crystal	symmetry	system	functional	remark	result	observed
C3Cl3N3	C2/c	at 4 GPa	DD-r²SCANH	-	theoretical E_g^dir 6.454 eV	-
V2MoO8	Cmm2	(010) biaxial strain, ε_∥ = +2%, ε_⊥ = 0	DFT (r2SCAN)	-	theoretical E_g^dir 1.607 eV	-
diamond cubic Si	Fd-3m	-	HSE06@PBE	-	theoretical E_g^dir 3.287 eV	smallest direct gap 3.29 eV (single crystal, 300 K, low-field Schottky-barrier electroreflectance)
MgPb4Zn2Te7	Imm2	in the MgCd4Zn2Te7 lattice	hybrid DFT (HSE06)	-	theoretical E_g^dir 0.772 eV	-
vacancy-ordered double perovskite cesium hexachloroplatinate	Fm-3m	uniaxially strained by +0.8% along [110]	hybrid DFT (HSE06)	-	theoretical E_g^dir 3.455 eV	unstrained Cs2PtCl6 (Fm-3m): optical gap 2.16 eV (powder)
W3S2Se2Te2	P3m1	1 GPa	GW (G0W0@HSE06)	doubtful: the step to a band edge, which was taken from another method's bands, may not hold here	theoretical E_g^dir 2.144 eV	-
Ag2PbSiO4	I-4	16 GPa	hybrid DFT (HSE06)	-	theoretical E_g^dir 2.462 eV	-
Sr3Al2O6	I4/mmm	+1.2% biaxial strain in the (100) plane	MS0	-	theoretical E_g^dir 2.763 eV	unstrained Sr3Al2O6 (Pa-3): band gap 6.3 eV
C10HgMn2O10	P-1	1.5 GPa	optPBE-vdW	-	theoretical E_g^dir 2.696 eV	-
MgCd3S4	R-3m	-	r²SCANh	-	theoretical E_g^dir 1.889 eV	-
titanium orthosilicate	Cmmm	-	QSGW	-	theoretical E_g^dir 3.857 eV	-
silica	P2_12_12_1	-1% isotropic strain within the (010) plane	hybrid DFT (HSE06)	-	theoretical E_g^dir 7.569 eV	unstrained SiO2 (P42/mnm): optical gap 8.75 eV (single crystal, 290 K, optical absorption threshold)
cubic perovskite barium titanate	-	-0.8% isotropic strain within the (001) plane	GW (G0W0@PBE)	-	theoretical E_g^dir 3.181 eV	unstrained BaTiO3 (Pm-3m): band gap 3.41 eV (thermal gap from high-temperature equilibrium conductivity (above 600 C), conductivity minimum vs PO2)
Cs2Ba2PAs	P4mm	-	hybrid DFT (HSE06)	-	theoretical E_g^dir 1.694 eV; median ħω of optical transitions 4.089 eV	-
Cd2InSbO6	R3	-	hybrid DFT (HSE06)	-	theoretical E_g^dir 2.407 eV; directional harmonic mean hole mass ⟨1/m_h*⟩⁻¹ 2.393 m0	-
vacancy-ordered double perovskite rubidium hexabromopalladate	-	-	HSE06+D3(BJ)	-	theoretical E_g^dir 1.365 eV	-
Cd3Hg2Se5	R3m	-	hybrid DFT (HSE06)	-	theoretical E_g^dir 0.583 eV	-
CaTiPb2O6	P4mm	+1.5% isotropic strain within the (001) plane	GW (G0W0@PBE)	-	theoretical E_g^dir 2.363 eV	-
AsSBr	P-1	-	MN15	doubtful: the cells may differ in a second way, such as a distortion that only some of them made, so their differences needn't come from the stated change	theoretical E_g^dir 3.558 eV	-
SiGe3N4O2	P1	+1.5% biaxial strain in the (001) plane	evGW@r²SCAN	-	theoretical E_g^dir 6.047 eV	-
Y2OS2	P4/nmm	-	HSE06+D3(BJ)	-	theoretical E_g^dir 0.526 eV; single-crystal elastic constant C11 180.0 GPa; single-crystal elastic constant C12 53.52 GPa; single-crystal elastic constant C13 47.54 GPa; single-crystal elastic constant C33 137.4 GPa; single-crystal elastic constant C44 -18.65 GPa	-
Cd2InVAs4	I-4	-	HSE03	doubtful: the k-points may have missed a band edge, or a crossing of bands	theoretical E_g^dir 0.847 eV	-
InGa3Te2Se2	Cm	uniaxially strained by -3% along [010]	M06	-	theoretical E_g^dir 1.599 eV	-
Tl2AuI3Br2	P-1	-	DFT-LDA	-	theoretical E_g^dir 0.334 eV	-
Rb2TeBr2Cl2I2	C2/m	-4.5% uniaxial deformation along [010], cell otherwise fixed	hybrid DFT (HSE06)	-	theoretical E_g^dir 2.729 eV; directional harmonic mean hole mass ⟨1/m_h*⟩⁻¹ 1.168 m0; strain energy 3.909 meV per atom; applied uniaxial stress (σ > 0 for tension) -0.676 GPa	-
Sr3Al3Si2SbO14	P321	-1.5% isotropic strain within the (0001) plane	DFT (PBEsol)	-	theoretical E_g^dir 4.176 eV	-
Sr2NbN3	C2/c	+2% isotropic strain within the (001) plane	vdW-DF3-opt2	-	theoretical E_g^dir 2.415 eV	-
LiLuNiPb	F-43m	(001) biaxial strain, ε_∥ = +1.5%, ε_⊥ = 0	rev-vdW-DF2	-	theoretical E_g^dir 0.752 eV	-
karrooite (magnesium dititanate)	Cmcm	-	hybrid DFT (HSE06)	-	theoretical E_g^dir 4.488 eV	band gap 3.4 eV (pseudobrookite)
carbon dioxide-III	-	1 GPa	HSE06+D3	-	theoretical E_g^dir 8.969 eV; directional harmonic mean hole mass ⟨1/m_h*⟩⁻¹ 2.616 m0	-
Mg4Ge3Se5Te2	R3m	-	mBEEF	-	theoretical E_g^dir 1.248 eV	-
Na2AlH5	P4/mmm	+1.2% isotropic strain within the (110) plane	DFT-LDA	-	theoretical E_g^dir 1.690 eV	-